According to DFT-PBE, TiTa₄N₅ (P6₃/mmc, No. 194) (compare: mixture) has a volume per atom (PBE) of 10.62 Å3/atom, a formation energy ΔEf at the Perdew–Burke–Ernzerhof level of -1.227 eV per atom and a max. atomic moment μ_max (PBE) of 0.00 Bohr magnetons.
At the DFT-PBE level, Li4CoO4 (Cmcm) (compare: mixture) shows a volume per atom (PBE) of 9.96 Å3/atom, a formation energy ΔEf at the Perdew–Burke–Ernzerhof level of -1.583 eV per atom and a max. atomic moment μ_max (PBE) of 2.83 Bohr magnetons.
According to DFT-PBE, AlCmO3 (R-3c) (compare: elements) has a volume per atom (PBE) of 10.83 Å3/atom, a formation energy ΔEf at the Perdew–Burke–Ernzerhof level of -3.104 eV per atom and a max. atomic moment μ_max (PBE) of 6.35 Bohr magnetons.
According to DFT-PBE, LiSr₂FeN₂ (P4₂/mnm, No. 136) (compare: mixture) has a volume per atom (PBE) of 18.32 Å3/atom, a formation energy ΔEf at the Perdew–Burke–Ernzerhof level of -0.487 eV per atom and a max. atomic moment μ_max (PBE) of 2.25 Bohr magnetons.
At the DFT-PBE level, Ba₃Y₂UO₉ (P6₃/mmc, No. 194) (compare: mixture) shows a volume per atom (PBE) of 17.42 Å3/atom and a formation energy ΔEf at the Perdew–Burke–Ernzerhof level of -3.156 eV per atom.
According to DFT-PBE, Li₂PtS₂ (Immm, No. 71) (compare: mixture) has a volume per atom (PBE) of 18.49 Å3/atom and a formation energy ΔEf at the Perdew–Burke–Ernzerhof level of -0.894 eV per atom.
At the DFT-PBE level, ThPtGe (P6₃mc, No. 186) (compare: mixture) shows a volume per atom (PBE) of 21.98 Å3/atom and a formation energy ΔEf at the Perdew–Burke–Ernzerhof level of -1.101 eV per atom.
At the DFT-PBE level, CaPb₃Se₄ (Pm-3m, No. 221) (compare: mixture) shows a volume per atom (PBE) of 29.26 Å3/atom and a formation energy ΔEf at the Perdew–Burke–Ernzerhof level of -0.922 eV per atom.
Measurements on NaIO4 (I41/a) find a volume of 14.18 Å³/atom (diffraction) and a formation enthalpy of -429.28 kJ/mol (298 K). At the DFT-PBE level, scheelite-type sodium metaperiodate (compare: mixture) shows a volume per atom (PBE) of 15.13 Å3/atom and a formation energy ΔEf at the Perdew–Burke–Ernzerhof level of -0.598 eV per atom.
Measurements on LuAuGe (P63mc) find a volume of 19.68 Å³/atom (diffraction). At the DFT-PBE level, LuAuGe (F-43m, No. 216) (compare: structure) shows a volume per atom (PBE) of 22.43 Å3/atom and a formation energy ΔEf at the Perdew–Burke–Ernzerhof level of -0.699 eV per atom.
As measured, Fe(OH)2 (P-3m1) has a formation enthalpy of -569 kJ/mol (298.15 K, precipitated). As measured, Fe(OH)2 (Cmcm) has a volume of 7.45 Å³/atom (diffraction). According to DFT-PBE, iron dihydroxide (P-3m1, No. 164) (compare: mixture) has a volume per atom (PBE) of 8.63 Å3/atom, a formation energy ΔEf at the Perdew–Burke–Ernzerhof level of -0.890 eV per atom and a max. atomic moment μ_max (PBE) of 3.43 Bohr magnetons.
According to DFT-PBE, Rb₂Sc₂SnSe₅ (P2₁/m, No. 11) (compare: mixture) has a volume per atom (PBE) of 32.50 Å3/atom and a formation energy ΔEf at the Perdew–Burke–Ernzerhof level of -1.354 eV per atom.
When TiN (Fm-3m) is measured, the volume is 9.49 Å³/atom (diffraction) and the formation enthalpy is -80 kcal/mol (298 K). According to DFT-PBE, rock-salt titanium(III) nitride (compare: elements) has a volume per atom (PBE) of 9.57 Å3/atom and a formation energy ΔEf at the Perdew–Burke–Ernzerhof level of -1.714 eV per atom.
At the DFT-PBE level, K₂CaY₂Se₅ (R3m, No. 160) (compare: mixture) shows a volume per atom (PBE) of 29.22 Å3/atom and a formation energy ΔEf at the Perdew–Burke–Ernzerhof level of -1.794 eV per atom.
According to DFT-PBE, KPbIF₂ (I4mm, No. 107) (compare: structure) has a volume per atom (PBE) of 26.03 Å3/atom and a formation energy ΔEf at the Perdew–Burke–Ernzerhof level of -2.036 eV per atom.
Measurements on BPO4 (P3121) find a volume of 9.48 Å³/atom (diffraction). According to DFT-PBE, quartz-type BPO4 (P3121) (compare: structure) has a volume per atom (PBE) of 10.00 Å3/atom and a formation energy ΔEf at the Perdew–Burke–Ernzerhof level of -2.240 eV per atom.